DFT results

At the PBEsol level, GeSi3O8 [P321, No. 150] shows a formation enthalpy of -2.6 eV atom⁻¹.
According to WC, HfTi5C2N2 [C2] (remark: doubtful: it includes the strain energy of another functional's geometry) has a formation enthalpy of -1.1 eV atom⁻¹.
At the TPSS level, B1 SrO (at 8 GPa) shows a calculated Eg (direct) of 3.433 eV. When SrO (NaCl structure, Fm-3m) at ambient pressure is measured, the smallest direct gap is 5.79 eV (2 K, at X).
At the r²SCAN level, a free-standing 2D crystal of TlGaS2 (+2% biaxial strain in its plane) (remark: without LO-TO splitting) shows a top zone-centre optical mode of 305 cm^-1.
According to LDA, A15 V3Pb [Pm-3n, No. 223] (-1.6% uniaxial strain along [111]) has a near-Fermi-level density of states (DOS, window half-width ≈ 0.2 eV) of 1.316 states/eV per atom, an E(ε) − E(0) of 0.537 meV per atom and a σ_uniaxial (tensile > 0) of -1.020 GPa.
According to SevenNet-0 (machine-learned potential), RuCoNi [Cm, No. 8] (-1.2% biaxial strain in the (100) plane) has an average volume per atom of 12 Å³ per atom.
According to PBE, Lu4Se3S [Pm-3m, No. 221] has a B0 of 88 GPa.
At the vdW-DF-cx level, ferroelectric LiNbO3 [R3c, No. 161] (started as R3c) shows an energy relative to the R-3 phase of -17.11 meV per atom.
According to PBEsol, rhombohedral AgBiSe2 [R-3m, No. 166] (+2.4% uniaxial strain along [11-20]) has a lowest optical phonon frequency at Γ (imaginary shown as negative) of 63.14 cm^-1.
According to r2SCAN+D3(BJ)-ATM, AlS [P63mc, No. 186] (on the lattice of GaS) has a total (electronic + ionic) dielectric constant of 7.
At the AM05 level, Sc2Ti2O7 [C2/m, No. 12] (-0.75% uniaxial strain along [100]) shows a calculated Eg (direct) of 3.815 eV.
At the LDA level, SnSi7 [P-4m2, No. 115] shows an average volume per atom of 21 Å³ per atom.
According to LCBOP (force field), a free-standing 2D crystal of C (+0.8% biaxial strain in its plane) has an E(ε) − E(0) of 4.099 meV per atom and a mean normal membrane stress (tension positive) of 3.060 N/m.
At the PET-MAD-S 1.6 (machine-learned potential) level, TiW [P21/m, No. 11] (+0.5% biaxial strain in the (001) plane) (remark: without LO-TO splitting) shows a top zone-centre optical mode of 251 cm^-1.
At the LDA level, VGe2Sb [P3m1, No. 156] shows an average volume per atom of 22 Å³ per atom.
According to PBE, ScInAl2N4 [Pm, No. 6] (+2.4% uniaxial strain along [010]) has an average volume per atom of 13 Å³ per atom.
At the SevenNet-l3i5+D3(BJ) (machine-learned potential) level, Sn2ZnO3 [Cmm2, No. 35] shows a formation enthalpy of -1.2 eV atom⁻¹.
According to PET-OMat-S+D3(BJ) (machine-learned potential), KNbO3 [Pm-3m, No. 221] (+1.5% shear strain between [001] and [110]) has an E(ε) − E(0) of 0.827 meV per atom and a shear stress τ of 1.335 GPa.
According to PBEsol, GeSi2 [Cm, No. 8] has a unit-cell edge length a of 20.26 Å, a lattice parameter b of 3.904 Å, a c-axis length of 6.754 Å, a mass density of 3.397 g/cm3, a mean nearest-neighbour distance of 2.372 Å and a conventional-cell β of 109.4 degrees.
At the PBEsol level, Sc3Si6N11 [P4bm, No. 100] (on the lattice of Y3Si6N11) shows a mean nearest-neighbour distance of 1.796 Å and a mean first-shell distance at the Sc site of 2.368 Å.
According to PBE, Pd6MnO8 [Fm-3m] (on the lattice of Ni6MnO8) has a mean nearest-neighbour distance of 2.006 Å and a ⟨dNN⟩ (Pd site, 6-fold coordination) of 2.105 Å.
According to rev-vdW-DF2, PtPdSe2S2 [P-1, No. 2] (-1% uniaxial strain along [001]) has an average volume per atom of 21 Å³ per atom.
At the PET-OMat-S (machine-learned potential) level, scrutinyite-type SnO2 shows an arithmetic mean of the Voigt and Reuss shear moduli of 77.18 GPa, a VRH Young's modulus of 200.6 GPa, a Hill-averaged Poisson ratio of 0.299, a polycrystalline longitudinal sound velocity of 6.324 km s⁻¹, a transverse wave speed cT in a polycrystalline solid of 3.383 km s⁻¹ and a θD from the mean sound velocity of 486.4 K. Experimentally, SnO2 (P42/mnm) has a shear modulus of 98 GPa (polycrystal, ultrasonic), a Young's modulus of 263 GPa (298 K) and a Poisson's ratio of 0.29 (298 K). Experimentally, SnO2 (rutile, P42/mnm) has a longitudinal speed of sound of 7.02 km/s, a transverse speed of sound of 3.84 km/s and a Debye temperature of 554.8 K (298 K, from elastic constants, Hill average of measured single-crystal constants).
At the MACE-MPA-0 (machine-learned potential) level, HfZrSiGe [Pmma, No. 51] (remark: doubtful) shows an average volume per atom of 19 Å³ per atom.